Relaxed structures from a DFT study of Ir on C's site in Si2CN4 (Aea2)

They can include metastable forms and reference structures, such as a clean host or a free molecule. Learned potentials proposed many of the starting structures, and made any amorphous part.

A periodic cell (C11IrN48Si24, charge -2, atomic moments summing to 0.8 μB), relaxed in r2SCAN with forces of up to 0.31 eV/Å left:
84
Lattice="10.9346 0 0 5.4673 -6.963 -7.2743 5.4673 6.963 -7.2743" pbc="T T T"
C 16.427 -0.026 -14.341
Ir 11.765 -0.027 -13.423
C 13.3 -0.125 -12.196
C 19.125 -0.059 -11.863
N 13.321 1.165 -11.911
N 19.315 -1.248 -11.84
N 18.895 1.122 -11.809
N 14.082 -1.063 -11.743
Si 7.657 -4.186 -9.666
Si 13.165 -4.134 -9.704
Si 10.411 -2.85 -9.706
Si 15.892 -2.863 -9.681
Si 11.455 2.828 -9.722
Si 16.918 2.758 -9.689
Si 8.7 4.092 -9.681
Si 14.204 4.114 -9.692
N 10.755 -1.208 -9.495
C 16.448 -0.068 -9.457
C 10.939 -0.014 -9.544
N 11.107 1.18 -9.507
N 16.367 -1.268 -9.386
N 16.565 1.13 -9.442
N 17.079 -3.852 -8.913
N 11.644 -3.794 -8.938
N 8.899 -3.214 -8.943
N 14.366 -3.174 -8.93
N 7.492 3.123 -8.926
N 12.948 3.197 -8.933
N 10.212 3.731 -8.928
N 15.686 3.683 -8.93
Si 11.486 -4.168 -7.266
Si 8.751 -2.829 -7.268
Si 14.172 -2.783 -7.267
Si 13.122 2.824 -7.268
Si 10.378 4.124 -7.262
Si 5.94 -4.094 -7.182
Si 7.69 2.789 -7.24
Si 15.936 4.036 -7.245
N 8.486 -1.176 -7.054
N 13.541 -1.214 -7.083
C 8.371 0.021 -7.066
C 13.537 -0.008 -7.078
N 10.846 5.739 -7.08
N 11.099 -5.792 -7.019
N 8.295 1.223 -7.022
N 13.509 1.196 -7.013
N 5.774 5.474 -7.008
N 5.313 -5.482 -6.535
N 13.006 -3.832 -6.513
N 7.496 -3.679 -6.513
N 10.265 -3.21 -6.516
N 15.717 -2.902 -6.542
N 6.127 2.892 -6.518
N 11.604 3.157 -6.506
N 8.86 3.833 -6.507
N 14.365 3.754 -6.52
Si 7.63 -4.192 -4.863
Si 13.133 -4.209 -4.84
Si 10.39 -2.872 -4.831
Si 4.889 -2.768 -4.832
Si 6.048 2.761 -4.812
Si 11.456 2.793 -4.827
Si 14.214 4.091 -4.843
Si 8.742 4.277 -4.818
N 10.778 -1.239 -4.575
C 10.944 -0.045 -4.61
N 11.115 1.149 -4.593
N 5.044 -1.125 -4.432
C 5.442 0.01 -4.429
N 5.833 1.149 -4.343
N 11.617 -3.831 -4.09
N 6.156 -3.652 -4.079
N 3.4 -3.243 -4.082
N 8.878 -3.214 -4.091
N 12.98 3.14 -4.081
N 7.528 3.246 -4.086
N 4.78 3.696 -4.093
N 10.246 3.744 -4.079
N 8.417 -1.198 -2.151
C 2.724 -0.049 -2.181
C 8.262 0 -2.203
N 2.609 1.151 -2.195
N 8.101 1.196 -2.21
N 2.86 -1.246 -2.149

A periodic cell (C23IrN96Si48, charge -2, atomic moments summing to 0.8 μB), relaxed in r2SCAN:
168
Lattice="0 -13.9259 0 0 0 -14.5487 10.9346 -6.963 -7.2743" pbc="T T T"
N 10.774 -19.393 -21.098
N 10.243 -16.809 -21.106
Si 7.664 -18.101 -19.404
Si 10.359 -16.66 -19.397
Si 8.768 -9.784 -19.426
C 8.186 -6.983 -19.155
N 8.382 -8.171 -19.133
N 7.939 -5.806 -19.092
N 10.515 -15.025 -18.98
C 10.898 -13.884 -18.989
N 7.527 -10.746 -18.67
N 10.261 -10.178 -18.663
N 8.867 -17.139 -18.645
Si 8.709 -16.765 -16.977
Si 7.687 -11.11 -16.996
Si 4.937 -9.8 -16.978
Si 10.42 -9.764 -17.002
Si 5.985 -4.154 -16.977
C 10.926 -20.859 -16.81
C 8.182 -13.943 -16.751
C 5.475 -6.979 -16.753
N 8.297 -15.142 -16.699
N 8.062 -12.742 -16.742
N 5.336 -8.176 -16.733
N 10.752 -8.128 -16.747
N 5.616 -5.783 -16.717
N 7.499 -17.737 -16.217
N 10.223 -17.102 -16.218
N 6.17 -10.76 -16.237
N 3.424 -10.146 -16.231
N 8.906 -10.149 -16.237
N 4.772 -3.191 -16.226
Si 6.006 -11.114 -14.556
Si 3.274 -9.763 -14.553
Si 8.748 -9.792 -14.562
Si 7.649 -18.078 -14.539
Si 4.922 -16.737 -14.549
Si 10.385 -16.746 -14.55
Si 0.468 -11.034 -14.464
Si 2.24 -4.147 -14.533
C 2.902 -6.917 -14.356
N 0.342 -1.46 -14.361
N 5.401 -15.131 -14.343
N 10.756 -15.114 -14.287
C 5.509 -13.933 -14.331
N 5.658 -12.737 -14.282
N 8.376 -8.165 -14.293
N 3.01 -8.113 -14.342
C 8.208 -6.971 -14.314
N 8.043 -5.778 -14.273
N 2.835 -5.715 -14.321
N 6.133 -17.728 -13.799
N 8.873 -17.108 -13.795
N 7.526 -10.75 -13.809
N 2.025 -10.625 -13.803
N 10.259 -10.15 -13.805
N 4.795 -10.146 -13.811
N 0.678 -4.037 -13.811
N 3.406 -3.104 -13.801
Ir 0.828 -13.935 -13.463
C 2.35 -13.994 -12.208
Si 2.169 -11.13 -12.15
Si 8.723 -16.758 -12.115
Si 7.671 -11.107 -12.129
Si 4.923 -9.797 -12.13
Si 10.413 -9.801 -12.125
Si 0.586 -4.174 -12.105
Si 5.974 -4.142 -12.117
Si 3.267 -2.65 -12.118
N 8.371 -15.124 -11.854
C 8.206 -13.93 -11.888
N 2.45 -12.719 -11.871
N 8.054 -12.734 -11.865
N 5.322 -8.168 -11.871
N 10.796 -8.176 -11.869
C 5.471 -6.972 -11.89
N 3.097 -14.969 -11.765
N 5.632 -5.778 -11.849
N 0.334 -5.777 -11.632
N 7.503 -17.719 -11.374
N 10.232 -17.138 -11.369
N 6.157 -10.755 -11.384
N 0.691 -10.586 -11.372
N 3.416 -10.136 -11.386
N 8.891 -10.14 -11.382
N 2.074 -3.704 -11.38
N 4.783 -3.165 -11.377
Si 7.667 -18.085 -9.697
Si 10.4 -16.786 -9.685
Si 4.95 -16.721 -9.713
Si 0.523 -11.065 -9.743
Si 5.983 -11.103 -9.707
Si 3.251 -9.765 -9.725
Si 8.755 -9.802 -9.693
Si 2.232 -4.097 -9.723
N 10.786 -15.16 -9.459
C 5.486 -13.923 -9.452
N 0.141 -12.7 -9.505
N 2.898 -8.125 -9.456
C 8.24 -6.977 -9.462
C 2.758 -6.926 -9.484
N 8.043 -5.788 -9.461
N 5.392 -15.122 -9.383
N 5.614 -12.724 -9.428
N 8.423 -8.168 -9.424
N 2.625 -5.727 -9.443
N 6.15 -17.726 -8.954
N 8.872 -17.103 -8.952
N 2.024 -10.706 -8.952
N 7.496 -10.73 -8.963
N 10.236 -10.245 -8.954
N 4.765 -10.131 -8.957
N 0.712 -3.749 -8.958
N 3.441 -3.143 -8.944
Si 8.698 -16.687 -7.283
Si 2.183 -11.092 -7.292
Si 7.681 -11.076 -7.288
Si 10.493 -9.861 -7.272
Si 4.923 -9.776 -7.282
Si 0.552 -4.134 -7.294
Si 6.006 -4.138 -7.275
Si 3.281 -2.802 -7.276
N 8.099 -15.108 -7.114
C 8.083 -13.904 -7.09
C 0.001 -6.959 -7.058
N 2.895 -15.107 -6.986
C 2.723 -13.914 -7.046
N 2.549 -12.722 -7.035
N 8.046 -12.7 -7.01
N 5.274 -8.146 -7.012
C 5.446 -6.953 -7.036
N 0.182 -5.767 -7.045
N 5.607 -5.759 -6.998
N 8.916 -10.132 -6.55
N 7.524 -17.722 -6.527
N 0.675 -10.741 -6.521
N 6.16 -10.722 -6.536
N 3.414 -10.152 -6.522
N 2.06 -3.777 -6.533
N 4.791 -3.164 -6.522
Si 6.011 -11.099 -4.865
Si 2.212 -4.149 -4.86
Si 4.935 -16.745 -4.844
Si 0.53 -11.115 -4.846
Si 3.259 -9.8 -4.842
N 5.304 -15.117 -4.575
C 5.474 -13.925 -4.625
N 0.173 -12.75 -4.608
N 5.644 -12.732 -4.619
N 2.899 -8.167 -4.584
C 2.747 -6.973 -4.627
N 2.596 -5.777 -4.616
C 0.016 -0.018 -4.625
N 6.148 -17.712 -4.101
N 2.035 -10.75 -4.086
N 4.781 -10.155 -4.107
N 0.696 -3.808 -4.11
N 3.419 -3.184 -4.101
Si 2.182 -11.117 -2.394
Si 0.549 -4.181 -2.429
Si 3.256 -2.824 -2.419
N 2.915 -15.121 -2.189
C 2.745 -13.929 -2.197
N 2.611 -12.732 -2.189
C 0.038 -7.009 -2.22
N 0.235 -5.821 -2.208
N 2.049 -3.797 -1.674
N 0.67 -10.777 -1.648

A periodic cell (C11IrN48Si24, charge -2, atomic moments summing to 0.8 μB), relaxed in r2SCAN with forces of up to 0.24 eV/Å left:
84
Lattice="10.9346 0 0 5.4673 -6.963 -7.2743 5.4673 6.963 -7.2743" pbc="T T T"
C 16.392 0.024 -14.355
Ir 10.157 0.008 -13.407
C 19.539 0.165 -12.227
N 19.626 -1.138 -12.007
C 13.718 0.07 -11.879
N 13.948 -1.111 -11.839
N 18.709 1.046 -11.756
N 13.528 1.259 -11.836
Si 7.701 -4.103 -9.719
Si 13.205 -4.094 -9.703
Si 10.452 -2.841 -9.743
Si 15.919 -2.76 -9.706
Si 11.483 2.841 -9.726
Si 16.934 2.866 -9.696
Si 8.731 4.133 -9.724
Si 14.235 4.188 -9.673
C 10.966 0.003 -9.573
N 10.821 -1.194 -9.544
N 16.289 -1.133 -9.472
C 16.391 0.068 -9.481
N 11.125 1.201 -9.517
N 16.459 1.268 -9.403
N 12.996 3.2 -8.963
N 10.252 3.789 -8.958
N 11.69 -3.749 -8.944
N 17.15 -3.692 -8.949
N 8.955 -3.192 -8.949
N 14.406 -3.117 -8.943
N 7.528 3.175 -8.949
N 15.75 3.853 -8.927
Si 5.979 -4.058 -7.265
Si 11.519 -4.131 -7.276
Si 8.783 -2.82 -7.283
Si 14.209 -2.804 -7.254
Si 7.727 2.774 -7.288
Si 13.14 2.815 -7.289
Si 10.407 4.165 -7.287
Si 15.963 4.074 -7.19
N 11.032 -5.739 -7.083
C 8.38 0.01 -7.104
C 13.519 -0.039 -7.071
N 8.39 1.216 -7.124
N 13.375 1.154 -7.093
N 5.291 -5.533 -7.012
N 8.392 -1.194 -7.026
N 13.621 -1.238 -6.994
N 10.79 5.79 -7.042
N 6.179 2.859 -6.565
N 13.041 -3.853 -6.523
N 7.544 -3.751 -6.535
N 10.302 -3.15 -6.524
N 15.771 -2.935 -6.539
N 11.629 3.211 -6.534
N 14.401 3.652 -6.531
N 8.886 3.831 -6.534
N 5.665 5.433 -6.501
Si 7.69 -4.084 -4.857
Si 6.078 2.755 -4.851
Si 8.758 4.216 -4.863
Si 14.283 4.194 -4.892
Si 13.143 -4.282 -4.83
Si 4.914 -2.775 -4.836
Si 10.44 -2.779 -4.844
Si 11.508 2.887 -4.848
N 10.776 -1.133 -4.62
C 10.97 0.058 -4.621
N 11.16 1.248 -4.572
C 5.528 -0.016 -4.452
N 5.118 -1.15 -4.407
N 5.941 1.115 -4.414
N 6.186 -3.694 -4.109
N 11.646 -3.733 -4.093
N 3.434 -3.26 -4.105
N 8.917 -3.123 -4.093
N 7.56 3.253 -4.1
N 13.01 3.268 -4.106
N 4.803 3.626 -4.094
N 10.272 3.832 -4.107
N 2.873 -1.192 -2.225
N 8.321 -1.157 -2.172
C 2.719 0.006 -2.248
C 8.248 0.048 -2.196
N 2.573 1.205 -2.236
N 8.149 1.249 -2.197

A periodic cell (C23IrN96Si48, charge -2, atomic moments summing to 0.8 μB), relaxed in r2SCAN with forces of up to 0.14 eV/Å left:
168
Lattice="0 -13.9259 0 0 0 -14.5487 10.9346 -6.963 -7.2743" pbc="T T T"
N 10.257 -16.877 -21.084
Ir 10.106 -6.968 -20.765
C 8.591 -6.905 -19.496
Si 7.67 -18.244 -19.392
Si 10.348 -16.73 -19.381
Si 8.77 -9.766 -19.426
N 8.488 -8.178 -19.147
N 7.851 -5.925 -19.048
N 10.614 -15.126 -18.915
N 8.859 -17.184 -18.654
N 7.519 -10.752 -18.663
N 10.248 -10.315 -18.648
Si 8.701 -16.797 -16.997
Si 7.685 -11.129 -17.005
Si 4.95 -9.787 -16.98
Si 10.416 -9.835 -17.021
Si 5.983 -4.172 -16.984
C 8.174 -13.97 -16.758
N 10.81 -8.201 -16.793
N 8.302 -15.17 -16.709
N 8.041 -12.77 -16.742
N 5.314 -8.167 -16.69
C 5.444 -6.968 -16.722
N 5.541 -5.769 -16.66
N 7.493 -17.753 -16.218
N 10.222 -17.144 -16.235
N 6.171 -10.762 -16.234
N 3.435 -10.155 -16.236
N 8.915 -10.191 -16.228
N 4.79 -3.163 -16.223
Si 10.379 -16.755 -14.573
Si 6.01 -11.11 -14.559
Si 0.439 -11.048 -14.553
Si 3.243 -9.815 -14.561
Si 8.755 -9.797 -14.57
Si 2.242 -4.207 -14.562
Si 7.653 -18.089 -14.548
Si 4.928 -16.749 -14.546
C 2.845 -6.991 -14.372
N 2.853 -5.787 -14.422
N 5.315 -15.125 -14.266
N 10.733 -15.116 -14.342
C 5.487 -13.933 -14.306
N 5.67 -12.742 -14.283
N 2.858 -8.195 -14.268
N 8.409 -8.161 -14.332
C 8.211 -6.973 -14.322
N 8.019 -5.785 -14.24
N 6.145 -17.719 -13.794
N 8.874 -17.113 -13.806
N 2.014 -10.775 -13.827
N 7.519 -10.728 -13.797
N 4.769 -10.165 -13.814
N 10.259 -10.156 -13.794
N 0.698 -4.096 -13.831
N 3.412 -3.175 -13.796
N 0.162 -1.511 -13.831
Si 2.161 -11.116 -12.153
Si 8.72 -16.736 -12.134
Si 7.672 -11.078 -12.117
Si 4.909 -9.784 -12.144
Si 10.408 -9.77 -12.121
Si 0.579 -4.242 -12.122
Si 5.998 -4.14 -12.117
Si 3.269 -2.795 -12.126
C 10.918 -20.864 -11.904
N 8.336 -15.103 -11.912
C 2.748 -13.915 -11.877
C 8.18 -13.908 -11.908
N 2.548 -12.728 -11.858
N 8.021 -12.714 -11.851
N 5.259 -8.147 -11.909
N 10.757 -8.132 -11.897
C 5.449 -6.957 -11.903
N 2.997 -15.091 -11.809
N 5.636 -5.768 -11.842
C 0.046 -7.018 -11.715
N 0.429 -5.877 -11.698
N 7.512 -17.698 -11.374
N 10.238 -17.072 -11.385
N 0.669 -10.727 -11.387
N 6.152 -10.712 -11.386
N 3.399 -10.151 -11.395
N 8.902 -10.135 -11.36
N 2.07 -3.762 -11.369
N 4.788 -3.173 -11.371
Si 7.67 -18.072 -9.695
Si 4.949 -16.726 -9.699
Si 10.376 -16.71 -9.701
Si 0.511 -11.136 -9.726
Si 5.99 -11.078 -9.711
Si 3.241 -9.779 -9.722
Si 8.758 -9.78 -9.666
Si 2.23 -4.127 -9.698
N 10.647 -15.062 -9.474
C 5.458 -13.902 -9.49
C 10.898 -13.884 -9.494
N 0.176 -12.77 -9.455
N 5.572 -12.702 -9.488
N 2.86 -8.147 -9.477
C 8.189 -6.968 -9.472
C 2.756 -6.945 -9.476
N 7.985 -5.782 -9.48
C 0.013 -0.04 -9.533
N 5.34 -15.1 -9.437
N 8.357 -8.16 -9.447
N 2.66 -5.744 -9.413
N 6.158 -17.694 -8.951
N 2.025 -10.743 -8.963
N 7.505 -10.746 -8.962
N 4.762 -10.117 -8.965
N 8.88 -17.109 -8.944
N 10.265 -10.139 -8.921
N 0.713 -3.8 -8.941
N 3.434 -3.144 -8.944
Si 8.696 -16.756 -7.256
Si 2.188 -11.092 -7.286
Si 7.657 -11.132 -7.284
Si 4.929 -9.769 -7.282
Si 0.557 -4.144 -7.27
Si 6.008 -4.149 -7.274
Si 3.289 -2.803 -7.264
Si 10.469 -9.876 -7.19
N 10.587 -19.455 -7.139
C 8.03 -13.983 -7.09
N 7.902 -12.788 -7.091
C 0.003 -6.965 -7.055
C 5.422 -6.952 -7.058
N 5.52 -5.753 -7.076
N 8.118 -15.183 -7.042
N 2.903 -15.104 -6.991
C 2.73 -13.912 -7.032
N 2.554 -12.719 -7.01
N 5.285 -8.149 -7.001
N 0.207 -5.778 -6.983
N 7.524 -17.791 -6.526
N 0.676 -10.729 -6.532
N 6.139 -10.741 -6.542
N 8.911 -10.283 -6.528
N 3.408 -10.129 -6.536
N 2.068 -3.774 -6.519
N 4.803 -3.155 -6.521
Si 0.521 -11.08 -4.852
Si 6.013 -11.089 -4.86
Si 3.266 -9.773 -4.856
Si 4.968 -16.742 -4.838
Si 2.22 -4.121 -4.839
N 5.313 -15.109 -4.568
C 5.469 -13.914 -4.614
N 0.142 -12.706 -4.59
N 5.616 -12.717 -4.6
N 2.887 -8.143 -4.602
C 2.736 -6.947 -4.614
N 2.576 -5.753 -4.57
N 6.155 -17.731 -4.1
N 2.039 -10.732 -4.111
N 4.778 -10.134 -4.11
N 0.707 -3.747 -4.094
N 3.436 -3.156 -4.099
Si 2.176 -11.078 -2.424
Si 0.548 -4.106 -2.413
Si 3.276 -2.794 -2.42
N 2.912 -15.09 -2.18
C 2.698 -13.904 -2.19
N 2.5 -12.715 -2.161
N 0.209 -5.744 -2.194
N 0.7 -10.631 -1.68
N 2.068 -3.771 -1.676

A periodic cell (C23IrN96Si48, charge +2, atomic moments summing to 0.8 μB), relaxed in r2SCAN with forces of up to 0.13 eV/Å left:
168
Lattice="0 -13.9259 0 0 0 -14.5487 10.9346 -6.963 -7.2743" pbc="T T T"
N 10.191 -16.843 -21.064
Si 7.638 -18.068 -19.39
Si 8.716 -9.77 -19.381
Si 10.328 -16.664 -19.343
N 8.368 -8.143 -19.128
C 8.2 -6.949 -19.145
N 8.059 -5.754 -19.112
C 10.925 -13.904 -19.031
N 10.728 -15.089 -18.942
N 7.495 -10.741 -18.663
N 10.248 -10.133 -18.66
N 8.828 -17.076 -18.638
Si 7.659 -11.136 -16.993
Si 4.941 -9.791 -17.003
Si 10.405 -9.821 -16.963
Si 5.954 -4.164 -16.978
Si 8.669 -16.761 -16.95
N 8.045 -12.759 -16.763
C 10.91 -7.003 -16.764
C 8.161 -13.957 -16.73
N 5.327 -8.178 -16.708
N 10.803 -8.201 -16.685
C 5.434 -6.977 -16.747
N 5.538 -5.777 -16.721
N 8.277 -15.153 -16.638
N 7.474 -17.771 -16.232
N 10.199 -17.129 -16.234
N 6.142 -10.781 -16.248
N 8.882 -10.175 -16.24
N 3.424 -10.148 -16.247
N 4.769 -3.16 -16.213
Si 7.642 -18.137 -14.563
Si 10.357 -16.768 -14.556
Si 5.999 -11.154 -14.576
Si 0.473 -10.731 -14.615
Si 3.296 -9.754 -14.584
Si 8.718 -9.826 -14.562
Si 2.222 -4.138 -14.569
Si 4.954 -16.771 -14.532
C 2.804 -6.937 -14.356
N 10.714 -15.146 -14.275
C 5.49 -13.973 -14.293
C 10.908 -13.956 -14.298
N 5.595 -12.774 -14.308
N 8.321 -8.213 -14.279
N 2.924 -8.135 -14.318
C 8.184 -7.017 -14.321
N 8.05 -5.821 -14.3
N 2.687 -5.738 -14.335
N 5.37 -15.171 -14.202
N 0.027 -1.332 -14.109
N 6.122 -17.81 -13.796
N 8.84 -17.143 -13.82
N 7.508 -10.808 -13.815
N 1.991 -10.655 -13.839
N 4.765 -10.202 -13.816
N 10.237 -10.168 -13.811
N 0.683 -3.884 -13.801
N 3.403 -3.138 -13.783
Ir 0.53 -13.688 -13.659
N 2 -12.978 -12.339
Si 8.668 -16.777 -12.155
Si 2.08 -11.114 -12.195
Si 7.682 -11.155 -12.138
Si 4.906 -9.905 -12.131
Si 10.385 -9.771 -12.144
Si 6.011 -4.282 -12.124
Si 0.533 -4.153 -12.103
Si 3.325 -2.915 -12.098
C 2.625 -14.033 -12.013
N 8.219 -15.175 -11.872
C 8.16 -13.971 -11.9
N 8.098 -12.768 -11.862
N 10.721 -8.137 -11.889
C 5.403 -7.092 -11.865
C 10.884 -6.943 -11.885
N 5.683 -5.92 -11.861
N 3.073 -15.102 -11.783
N 5.109 -8.261 -11.809
N 0.198 -5.759 -11.774
N 7.51 -17.799 -11.378
N 10.205 -17.067 -11.416
N 6.156 -10.823 -11.389
N 0.614 -10.75 -11.405
N 3.406 -10.43 -11.388
N 8.877 -10.154 -11.381
N 2.041 -3.755 -11.36
N 4.798 -3.309 -11.356
Si 10.316 -16.628 -9.774
Si 7.681 -18.101 -9.691
Si 4.947 -16.829 -9.684
Si 5.992 -11.173 -9.708
Si 0.467 -11.133 -9.709
Si 3.224 -9.894 -9.737
Si 8.7 -9.778 -9.715
Si 2.202 -4.215 -9.689
N 2.825 -8.254 -9.647
C 2.702 -7.055 -9.593
N 5.295 -15.188 -9.498
N 10.579 -14.989 -9.527
C 5.489 -13.999 -9.482
C 10.859 -13.821 -9.483
N 0.101 -12.768 -9.537
N 2.575 -5.856 -9.509
N 5.671 -12.807 -9.424
N 8.331 -8.165 -9.43
C 8.222 -6.966 -9.436
N 8.121 -5.768 -9.37
N 8.863 -17.068 -8.956
N 1.991 -10.811 -8.967
N 7.496 -10.755 -8.959
N 4.739 -10.223 -8.983
N 0.684 -3.845 -8.953
N 6.164 -17.777 -8.934
N 10.234 -10.106 -8.944
N 3.424 -3.252 -8.949
Si 8.629 -16.665 -7.293
Si 2.156 -11.146 -7.28
Si 7.634 -11.083 -7.279
Si 10.379 -9.925 -7.26
Si 4.89 -9.808 -7.316
Si 0.528 -4.183 -7.265
Si 5.991 -4.186 -7.254
Si 3.261 -2.851 -7.28
N 10.683 -19.312 -7.129
N 2.893 -15.148 -7.055
N 8.109 -15.081 -7.086
C 2.712 -13.957 -7.055
C 8.098 -13.878 -7.057
N 5.238 -8.172 -7.124
C 5.445 -6.989 -7.062
N 2.531 -12.766 -7.003
N 8.081 -12.677 -6.968
N 0.167 -5.805 -6.985
N 5.653 -5.806 -6.944
N 3.381 -10.159 -6.556
N 7.51 -17.716 -6.52
N 0.641 -10.777 -6.54
N 6.125 -10.737 -6.542
N 8.864 -10.11 -6.522
N 2.041 -3.805 -6.522
N 4.774 -3.202 -6.527
Si 4.925 -16.741 -4.86
Si 0.492 -11.1 -4.861
Si 5.976 -11.108 -4.867
Si 3.242 -9.771 -4.883
Si 2.2 -4.131 -4.841
N 5.329 -15.125 -4.603
C 5.471 -13.929 -4.636
N 5.616 -12.732 -4.609
N 2.895 -8.139 -4.629
C 2.727 -6.945 -4.613
N 0.11 -12.712 -4.539
N 2.558 -5.753 -4.532
N 6.12 -17.729 -4.103
N 2.015 -10.73 -4.127
N 4.757 -10.138 -4.127
N 0.683 -3.746 -4.103
N 3.409 -3.142 -4.099
Si 2.171 -11.053 -2.455
Si 0.547 -4.081 -2.436
Si 3.275 -2.753 -2.429
N 2.942 -15.036 -2.166
C 2.664 -13.864 -2.172
N 2.363 -12.694 -2.094
N 0.196 -5.691 -2.092
N 0.68 -10.515 -1.722
N 2.037 -3.691 -1.667

A periodic cell (C11IrN48Si24, charge +2, atomic moments summing to 0.8 μB), relaxed in r2SCAN with forces of up to 0.14 eV/Å left:
84
Lattice="10.9346 0 0 5.4673 -6.963 -7.2743 5.4673 6.963 -7.2743" pbc="T T T"
C 16.34 0.052 -14.242
N 19.449 -1.079 -12.105
C 19.247 0.102 -11.974
N 13.461 1.194 -11.851
C 13.601 -0.005 -11.819
N 19.077 1.286 -11.805
N 13.726 -1.204 -11.745
Si 7.701 -3.967 -9.771
Si 13.103 -4.21 -9.672
Si 10.429 -2.756 -9.705
Si 15.822 -2.849 -9.709
Si 16.95 2.724 -9.732
Si 11.371 2.868 -9.67
Si 14.166 4.106 -9.659
Si 8.661 4.202 -9.662
N 10.788 -1.129 -9.465
C 16.488 -0.085 -9.461
N 16.814 1.073 -9.478
N 16.187 -1.248 -9.377
C 10.849 0.076 -9.44
N 10.9 1.28 -9.355
N 17.119 -3.78 -8.968
N 11.605 -3.757 -8.934
N 14.35 -3.264 -8.939
N 8.9 -3.107 -8.933
N 7.458 3.241 -8.916
N 12.895 3.194 -8.937
N 15.639 3.516 -8.937
N 10.186 3.933 -8.935
N 6.071 -5.826 -7.341
Si 11.436 -4.104 -7.254
Si 6.058 -4.043 -7.284
Si 14.185 -2.854 -7.282
Si 7.694 2.769 -7.262
Si 13.013 2.758 -7.28
Si 15.804 3.711 -7.271
Si 8.748 -2.769 -7.244
Si 10.335 4.217 -7.228
C 8.281 0.015 -7.056
C 13.638 -0.045 -7.07
N 13.356 1.128 -7.064
N 8.302 1.22 -7.102
N 5.604 5.309 -7.081
N 11.007 -5.715 -6.988
N 8.278 -1.185 -6.956
N 13.935 -1.213 -7.02
N 10.718 5.82 -6.889
N 7.525 -3.753 -6.49
N 12.953 -3.764 -6.508
N 15.682 -3.302 -6.505
N 10.247 -3.108 -6.494
N 6.126 2.874 -6.488
N 11.528 3.182 -6.524
N 14.302 3.655 -6.522
N 8.79 3.866 -6.51
Si 14.213 4.221 -4.901
Si 7.637 -4.136 -4.799
Si 13.121 -4.089 -4.835
Si 4.915 -2.818 -4.845
Si 10.372 -2.77 -4.81
Si 5.964 2.732 -4.762
Si 11.433 2.861 -4.844
Si 8.659 4.151 -4.812
N 5.379 -1.209 -4.738
C 5.458 -0.022 -4.569
N 10.744 -1.146 -4.518
C 10.971 0.039 -4.545
N 11.231 1.219 -4.487
N 5.525 1.162 -4.335
N 6.1 -3.787 -4.075
N 11.594 -3.774 -4.096
N 8.849 -3.153 -4.072
N 3.362 -3.031 -4.075
N 7.489 3.117 -4.076
N 12.929 3.382 -4.122
N 4.769 3.812 -4.11
N 10.186 3.777 -4.099
N 2.766 1.306 -2.514
C 2.759 0.14 -2.314
C 8.241 -0.052 -2.09
N 7.947 1.116 -2.108
N 8.558 -1.217 -2.002
N 2.602 -1.058 -1.918
Ir 1.104 -0.44 -0.51

A periodic cell (C11IrN48Si24, charge -4, atomic moments summing to 0.8 μB), relaxed in r2SCAN with forces of up to 0.22 eV/Å left:
84
Lattice="10.9346 0 0 5.4673 -6.963 -7.2743 5.4673 6.963 -7.2743" pbc="T T T"
C 16.436 -0.082 -14.325
Ir 12.266 -0.031 -14.263
C 13.545 0.05 -12.573
N 13.875 -1.104 -12.016
N 13.817 1.209 -11.983
C 19.134 -0.005 -11.871
N 19.21 -1.211 -11.832
N 19.047 1.201 -11.835
Si 14.148 4.05 -9.785
Si 13.116 -4.183 -9.749
Si 15.831 -2.867 -9.716
Si 10.411 -2.834 -9.742
Si 11.42 2.825 -9.749
Si 16.889 2.774 -9.708
Si 7.684 -4.246 -9.619
N 10.953 -1.238 -9.578
C 11.005 -0.031 -9.571
Si 8.658 4.299 -9.618
C 16.389 -0.055 -9.468
N 11.058 1.171 -9.496
N 16.153 -1.236 -9.398
N 16.666 1.114 -9.445
N 11.602 -3.844 -8.97
N 14.319 -3.239 -8.953
N 8.886 -3.083 -8.996
N 7.458 3.176 -8.97
N 12.915 3.159 -8.952
N 15.616 3.644 -8.971
N 10.197 3.739 -8.957
N 17.054 -3.786 -8.935
Si 11.457 -4.21 -7.287
Si 14.136 -2.828 -7.293
Si 8.846 -2.619 -7.334
N 9.03 -0.914 -7.271
Si 7.6 2.843 -7.294
Si 13.11 2.816 -7.284
Si 10.369 4.077 -7.29
Si 15.845 4.23 -7.326
N 16.251 5.806 -7.275
Si 6.084 -3.883 -7.206
C 8.439 0.135 -7.158
N 13.575 -1.227 -7.135
C 13.564 -0.021 -7.113
N 11.162 -5.853 -7.044
N 7.865 1.184 -7.003
N 13.542 1.184 -7.039
N 10.849 5.683 -7.003
N 12.97 -3.837 -6.519
N 10.263 -3.235 -6.547
N 7.495 -3.149 -6.529
N 15.645 -3.017 -6.528
N 11.585 3.097 -6.518
N 6.089 3.162 -6.549
N 8.878 3.703 -6.538
N 14.308 3.787 -6.535
N 6.288 -5.262 -6.277
Si 7.497 -4.332 -5.127
Si 5.984 2.854 -4.882
Si 14.145 4.114 -4.854
Si 8.686 4.267 -4.894
Si 13.126 -4.135 -4.819
Si 10.313 -2.918 -4.847
Si 4.867 -2.77 -4.819
Si 11.436 2.764 -4.825
N 10.786 -1.275 -4.616
N 5.209 -1.131 -4.556
C 10.92 -0.078 -4.616
C 5.426 0.05 -4.572
N 11.047 1.127 -4.581
N 5.659 1.232 -4.538
N 8.798 -3.216 -4.163
N 11.577 -3.86 -4.118
N 6.105 -3.714 -4.103
N 3.334 -3.085 -4.067
N 12.955 3.122 -4.069
N 7.483 3.235 -4.118
N 10.206 3.749 -4.115
N 4.742 3.778 -4.131
C 8.174 -0.061 -2.267
N 8.022 1.141 -2.282
N 8.312 -1.255 -2.212
N 2.669 1.176 -2.033
N 2.944 -1.128 -1.878
C 2.49 0.02 -1.407
